Computed values

compound; space group; system; experiment; theory; remark; result
WB; P2_1/m; -; WB (I41/amd): volume = 10.27 Å³/atom (diffraction); r²SCAN; -; volume 10 Å³/atom
Cs2ScAgF6; Fm-3m; (110) face, film 12.6 angstroms in thickness; -; PET-MAD-S 1.6 (machine-learned potential); -; surface energy 0.4 J/m2
RbAg2Cl3; -; (010) film, about 8 Å thick (on the ordered crystal's own axes); -; HISS; -; computed band gap 4.3 eV
ZrAu; P4/nmm; (101) face, film 12.2 angstroms in thickness; -; PBEsol; -; work function 4.6 eV
BaPdAg2In4; R-3m; Cu substituting for Pd, 1/4 substitution; -; HSE06; -; substitution energy 1.5 eV
MgFeNi2C; P4/mmm; -; -; PBEsol; -; "density of states within about 0.4 eV of the Fermi level 0.777 states/eV per atom; spin polarisation near the Fermi level -7.31 %; shear modulus (Hill average) 102.4 GPa; Young's modulus (Hill average) 261.9 GPa; elastic constant C11 378.2 GPa; elastic constant C12 102.6 GPa"
ordered Mg0.5Zn0.5Se; Cm; neutral vacant Se site (site 2 of 8), 32-atom supercell, elemental reference states; -; r²SCAN; -; formation energy 4.2 eV
WMo4Al; P-1; -; -; HISS; -; volume 15 Å³/atom
Nb8Mo; I4/mmm; (110) surface, 13.8 Å film; -; BEEF-vdW; -; work function 4.7 eV
In5AlAs3Sb3; Amm2; S substituting for As (next to 6 In), 1/12 substitution; -; PBEsol; -; density of states within about 0.4 eV of the Fermi level 0.370 states/eV per atom
phi-AgIn2; -; Ga substituting for Ag, 1/8 substitution; -; HSE06; -; density of states within about 0.4 eV of the Fermi level 0.326 states/eV per atom
Pt7Ga2Sn; I4/mmm; (100) face, film 4.0 angstroms in thickness; -; r²SCAN; -; "mean distance to the nearest neighbour 2.568 Å; distance between the film's outermost nuclei 2.482 Å; shortest distance between two atoms 2.481 Å"
CaScB4; P6/mmm; (11-20) face, film 4.8 angstroms in thickness; -; LDA; -; work function 3.5 eV
Mg6InBi5; P-1; (010) face, film 13.1 angstroms in thickness; -; PBEsol; -; surface energy 0.4 J/m2
K2CaSnO4; P2/m; neutral Ca-on-Sn antisite, 32-atom cell; -; r2SCAN+D3(BJ); -; "net spin moment of the cell 2 μB; largest spin moment on one atom 0.507 μB"
LaO3; Cmcm; (001) face, film 10.4 angstroms in thickness; -; r²SCAN; doubtful: the cell's symmetry or starting geometry may have kept it from a lower structure; work function 4.6 eV